| Compound | Space group | Case | expt. | Theory | Remark | Result |
|---|---|---|---|---|---|---|
| NaGaGeO$_{4}$ | I$\bar{4}$ | - | - | DFT (PBEsol) | - | low-frequency dielectric constant 6.7 |
| Rb$_{2}$LaYTe$_{4}$ | P2/m | - | - | DFT (PBEsol) | - | cell volume per atom 37.8 A^3/atom |
| LaY$_{3}$O$_{4}$F$_{4}$ | I4mm | - | - | SCAN+rVV10 | doubtful: the cell and its end members may not have kept one structure | alloy formation enthalpy from the P4/nmm parent compounds YOF and LaOF 18.30 meV/atom |
| In$_{2}$CCl$_{2}$ | P$\bar{3}$m1 | - | - | DFT (PBEsol) | - | formation energy per atom -0.15 eV atom⁻¹ |
| Ni$_{2}$Li | P$\bar{3}$m1 | - | - | DFT-LDA | doubtful | magnetic moment 0.22 μB per atom |
| Ba$_{5}$Bi$_{2}$OSe | P4/mmm | on the lattice of Ba5Bi2OTe | - | AK13 | - | theoretical lowest direct bandgap 1.631 eV |
| Hf$_{3}$VC$_{2}$N$_{2}$ | P4mm | - | - | MACE-MPA-0 (machine-learned potential) | - | stiffness matrix element C44 126.3 GPa; Poisson's ratio ν$_{H}$ in the Hill approximation 0.258; longitudinal sound speed in the polycrystalline material 6.286 km/s; polycrystalline transverse sound velocity 3.591 km/s; θ$_{D}$ from elastic constants 526.4 K |
| InCdBiBr$_{5}$Cl | P1 | - | - | PET-OMAD-S (machine-learned potential) | - | formation energy per atom -0.89 eV atom⁻¹ |
| Ba$_{2}$SrRuO$_{6}$ | R$\bar{3}$ | - | - | r2SCAN meta-GGA | not the ground state | cell volume per atom 15.5 A^3/atom |
| VPtAl | F$\bar{4}$3m | - | - | PBEsol+DMFT | - | theoretical bandgap 0.00 eV |
| ordered Ga$_{0.25}$Al$_{0.75}$N | C2/m | - | Ga0.25Al0.75N (alloy, wurtzite, P63mc): band gap = 5.25 eV (film, 300 K, deep-UV photoluminescence) | PBEsol+D3(BJ) | - | theoretical bandgap 3.05 eV |
| Si$_{2}$S$_{3}$O | C2 | - | - | PET-OMAD-S (machine-learned potential) | - | polycrystalline transverse sound velocity 3.125 km/s; θ$_{D}$ from elastic constants 375.7 K |
| TiPdGe | P$\bar{6}$2m | +2.4% biaxial strain in the (0001) plane | - | r²SCAN-L | - | electronic DOS in a window of about ±0.2 eV centered on the Fermi energy 0.404 states/eV per atom; energy relative to the unstrained structure 9.962 meV/atom; half-trace of the in-plane stress tensor (compression negative) 3.592 GPa |
| pyroxene-type BiGaO$_{3}$ | - | +0.75% biaxial strain in the (010) plane | - | DFT (PBEsol) | - | lowest q = 0 optical phonon frequency ν$_{opt}$ (minus sign if imaginary) 17.50 cm-1; direction-averaged optical dielectric constant 5.301; orientationally averaged refractive index in the long-wavelength limit 2.302 |
| NbN | Cm | on the lattice of WN | - | HSE06 hybrid DFT | - | electronic DOS in a window of about ±0.2 eV centered on the Fermi energy 0.190 states/eV per atom; average band velocity magnitude at E$_{F}$ 4.113 10⁵ m/s |
| NbV2SiC4 | P3m1 | - | - | r2SCAN meta-GGA | without LO-TO splitting | top zone-centre optical mode 749 cm-1 |
| Ba$_{2}$LaBiO$_{6}$ | R$\bar{3}$ | - | - | r2SCAN meta-GGA | - | lowest q = 0 optical phonon frequency ν$_{opt}$ (minus sign if imaginary) 31.34 cm-1; direction-averaged optical dielectric constant 4.445; orientationally averaged refractive index in the long-wavelength limit 2.108; birefringence Δn (n$_{e}$ − n$_{o}$) -0.034 |
| Mg$_{2}$Zn$_{5}$Se$_{7}$ | R3m | - | - | PET-OMat-S (machine-learned potential) | - | lowest q = 0 optical phonon frequency ν$_{opt}$ (minus sign if imaginary) 25.82 cm-1; lattice thermal conductivity (κ$_{xx}$ + κ$_{yy}$ + κ$_{zz}$)/3 at 300 K 9.296 W m-1 K-1; κ$_{ph}$(300 K) perpendicular to the c axis 10.17 W m-1 K-1; lattice thermal conductivity κ$_{L}$ along c at 300 K 7.544 W m-1 K-1; mean phonon thermal conductivity κ$_{ph}$ at 300 K, excluding phonon-isotope scattering 9.729 W m-1 K-1 |
| NbCd$_{3}$ | Pm$\bar{3}$m | - | volume = 18.72 Å³/atom (diffraction) | DFT-LDA | - | cell volume per atom 18.2 A^3/atom |
| cubic TiS2 | Fd-3m | -2.25% biaxial strain in the (110) plane | - | PET-MAD-S 1.6+D3(BJ) (machine-learned potential) | - | energy relative to the unstrained structure 7.592 meV/atom; half-trace of the in-plane stress tensor (compression negative) -2.885 GPa |
| CaMgPtGaO6 | R3 | - | - | HSE06 hybrid DFT | - | stiffness matrix element C33 226.9 GPa; stiffness matrix element C44 66.85 GPa; highest Γ-point phonon frequency of the simulation cell 740.3 cm-1; alloy formation enthalpy from the R3 parent compounds Mg$_{2}$PtGaO$_{6}$ and Ca$_{2}$PtGaO$_{6}$ 43.65 meV/atom; Poisson's ratio ν$_{H}$ in the Hill approximation 0.334; longitudinal sound speed in the polycrystalline material 6.460 km/s |
| ordered MgSe$_{0.5}$Te$_{0.5}$ | R$\bar{3}$m | -0.5% uniaxial strain along [1-100] | - | PET-OMat-S (machine-learned potential) | - | cell volume per atom 23.7 A^3/atom |
| IrN2 | P21/c | -0.75% uniaxial strain along [100] | - | HSE06 hybrid DFT | - | theoretical bandgap 1.17 eV |
| In3AlP3Sb | R3m | - | - | HSE06 hybrid DFT | - | theoretical bandgap 0.18 eV |
| Re$_{3}$Ga | Fm$\bar{3}$m | on the lattice of Mn3Ga | - | r2SCAN meta-GGA | - | electronic DOS in a window of about ±0.2 eV centered on the Fermi energy 0.840 states/eV per atom |
| CrGeS$_{2}$ | R$\bar{3}$m | on the lattice of CrSnS2 | - | HSE12s | - | magnetic moment 0.74 μB per atom |
| CaGeF$_{6}$ | Fm$\bar{3}$m | on the lattice of CaTiF6 | - | HSE06 hybrid DFT | - | mean nearest-neighbour (NN) spacing 1.875 Å; ⟨d⟩ from the Ge site to its 6 NNs 1.811 Å |
| alpha-cristobalite SiO$_{2}$ | P4$_{1}$2$_{1}$2 | +2% uniaxial strain along [001] | unstrained SiO2 (P42/mnm): optical gap = 8.75 eV (single crystal, 290 K, optical absorption threshold) | r²SCAN-L | - | theoretical lowest direct bandgap 5.953 eV |
| LaMg2Zn2 | C2/m | - | - | DFT (PBEsol) | - | cell volume per atom 22.9 A^3/atom |
| CaSiAs$_{2}$ | I$\bar{4}$2d | - | - | DD-RSH-CAM | - | theoretical lowest direct bandgap 2.054 eV |
| Ti3TeO5 | P31m | - | - | SevenNet-0+D3(BJ) (machine-learned potential) | - | formation energy per atom -2.54 eV atom⁻¹ |
| InAl$_{2}$N$_{3}$ | P3m1 | +1% uniaxial strain along [0001] | - | r2SCAN meta-GGA | - | average lateral strain -0.196 % |